Task: estimate the r2SCAN meta-GGA result for Ti substituting for Pt (next to 2 Cu and 10 Pt) in Pt7Cu (Fm-3m) (1 in 28).
Answer: lattice constant a 7.803 Å, mean distance from the doped site to its 12 nearest neighbours 2.722 Å and change in volume per atom -0.084 %

In experiments on YSi (Cmcm), a = 4.25, c = 3.83 Å (on the paper's own axes).
Task: estimate the r2SCAN meta-GGA result for CrB-type yttrium monosilicide.
Answer: lattice constant a 4.282 Å, lattice constant b 10.57 Å and lattice constant c 3.840 Å

Q: What does r2SCAN meta-GGA give for Hg at the Ga position in Ca3Pt4Ga4 (No. 121) (1 in 12)?
A: The lattice constant a is 7.735 Å, the lattice constant c is 7.738 Å, the mean distance from the doped site to its 4 nearest neighbours is 2.752 Å and the change in volume per atom is 1.359 %.

Q: What does r2SCAN meta-GGA give for In at the Sn position in Y5Ga2Sn (No. 69) (1 in 4)?
A: The lattice constant a is 11.07 Å, the lattice constant b is 11.07 Å, the lattice constant c is 13.98 Å, the mean distance from the doped site to its 10 nearest neighbours is 3.314 Å and the change in volume per atom is 0.274 %.

In experiments on BaPd2P4 (I4/mmm), a = 6.831, c = 5.936 Å (single crystal, single-crystal X-ray diffraction).
Task: estimate the r2SCAN meta-GGA result for BaPd2P4 (No. 139).
Answer: lattice constant a 6.830 Å, lattice constant c 5.986 Å, density 5.638 g/cm³, mean distance to the nearest neighbour 2.419 Å and mean distance from Pd to its 4 nearest neighbours 2.389 Å

Q: What does r2SCAN meta-GGA give for BaAlSiF (No. 129)?
A: The lattice constant a is 4.210 Å and the lattice constant c is 9.844 Å.

Q: What does r2SCAN meta-GGA give for In at the Be position in alpha-beryllium oxide (1 in 18)?
A: The lattice constant a is 2.756 Å, the lattice constant c is 4.498 Å, the mean distance from the doped site to its 4 nearest neighbours is 2.091 Å and the change in volume per atom is 7.540 %.

Q: What does r2SCAN meta-GGA give for MnPt7Ge2Bi2 (I4/mmm)?
A: The lattice constant a is 3.931 Å and the lattice constant c is 30.30 Å.

Q: What does r2SCAN meta-GGA give for Sb at the Mn position in MnNi3S4 (No. 215) (1 in 4)?
A: The lattice constant a is 5.103 Å, the mean distance from the doped site to its 4 nearest neighbours is 2.473 Å and the change in volume per atom is -0.248 %.

Task: estimate the r2SCAN meta-GGA result for Cu at the Rh position in SrMgRh4 (No. 216) (6.25% Cu).
Answer: lattice constant a 7.473 Å, mean distance from the doped site to its 6 nearest neighbours 2.639 Å and change in volume per atom -0.457 %

Q: What does r2SCAN meta-GGA give for Pd at the Ni position in Ti3Ni4Ge2Si2 (No. 12) (1 in 12)?
A: The lattice constant a is 7.388 Å, the lattice constant b is 12.34 Å, the lattice constant c is 3.743 Å, the mean distance from the doped site to its 10 nearest neighbours is 2.586 Å and the change in volume per atom is 1.440 %.

Task: estimate the HSE06 hybrid DFT result for BaB2GeO6 (No. 148).
Answer: lattice constant a 4.842 Å and lattice constant c 17.32 Å

Task: estimate the GGA-PBEsol result for W at the Ti position (6-fold site) in Ti2Ni (No. 227) (1 in 16).
Answer: lattice constant a 11.15 Å, mean distance from the doped site to its 6 nearest neighbours 2.484 Å and change in volume per atom 0.039 %

Task: estimate the GGA-PBEsol result for Sn substituting for Al in Ce3AlC (Pm-3m) (1 in 8).
Answer: lattice constant a 4.860 Å, mean distance from the doped site to its 12 nearest neighbours 3.463 Å and change in volume per atom 0.374 %

Task: estimate the r2SCAN+rVV10 result for TlCdF2Cl (No. 99).
Answer: lattice constant a 4.413 Å and lattice constant c 5.308 Å

Measurements on MgYTl (P-62m) find a = 7.505, c = 4.598 Å (diffraction).
Task: estimate the r2SCAN meta-GGA result for MgYTl (P-62m).
Answer: lattice constant a 7.530 Å, lattice constant c 4.630 Å, density 6.959 g/cm³, mean distance to the nearest neighbour 3.019 Å and shortest distance between two atoms 2.911 Å

Measurements on BaVS3 (Cmc21) find a = 6.757, b = 11.487, c = 5.599 Å (diffraction, on the paper's own axes). Measurements on BaVS3 (hexagonal, P63/mmc) find a density of 4.28 g/cm³ (X-ray diffraction).
Q: What does GGA-PBEsol give for orthorhombic barium vanadium sulfide?
A: The lattice constant a is 6.645 Å, the lattice constant b is 11.40 Å, the lattice constant c is 5.502 Å, the density is 4.535 g/cm³, the mean distance to the nearest neighbour is 2.452 Å and the shortest distance between two atoms is 2.200 Å.

Task: estimate the r2SCAN meta-GGA result for Nb at the Hf position in MgHfPt2Bi2 (No. 43) (1 in 4).
Answer: lattice constant a 9.142 Å, lattice constant b 9.138 Å, lattice constant c 13.02 Å, mean distance from the doped site to its 4 nearest neighbours 2.696 Å and change in volume per atom -0.242 %

Q: What does GGA-PBEsol give for Al at the Mn position (3-fold site) in Mn23C6 (No. 225) (1 in 23) (remark: doubtful)?
A: The lattice constant a is 10.27 Å, the mean distance from the doped site to its 3 nearest neighbours is 2.126 Å and the change in volume per atom is 0.715 %.

Q: What does r2SCAN meta-GGA give for Rb2VCl5Br (No. 107)?
A: The lattice constant a is 7.075 Å and the lattice constant c is 10.12 Å.

Q: What does GGA-PBEsol give for Ti3VO6 (No. 6)?
A: The lattice constant a is 4.861 Å, the lattice constant b is 2.901 Å and the lattice constant c is 7.628 Å.

Q: What does r2SCAN meta-GGA give for Zn at the In position (site 2 of 2) in Rb4In2S5 (No. 2) (1 in 8)?
A: The lattice constant a is 7.726 Å, the lattice constant b is 9.292 Å, the lattice constant c is 10.81 Å, the mean distance from the doped site to its 4 nearest neighbours is 2.342 Å and the change in volume per atom is -0.841 %.

Q: What does r2SCAN meta-GGA give for Ti2Pt3Zn2 (No. 166)?
A: The lattice constant a is 4.419 Å, the lattice constant c is 19.99 Å, the density is 11.96 g/cm³, the mean distance to the nearest neighbour is 2.563 Å and the shortest distance between two atoms is 2.540 Å.

Task: estimate the r2SCAN meta-GGA result for Ag at the Pd position (site 3 of 3) in Pd5Zn6 (No. 12) (1 in 15).
Answer: lattice constant a 7.273 Å, lattice constant b 12.82 Å, lattice constant c 4.305 Å, mean distance from the doped site to its 14 nearest neighbours 2.811 Å and change in volume per atom 0.423 %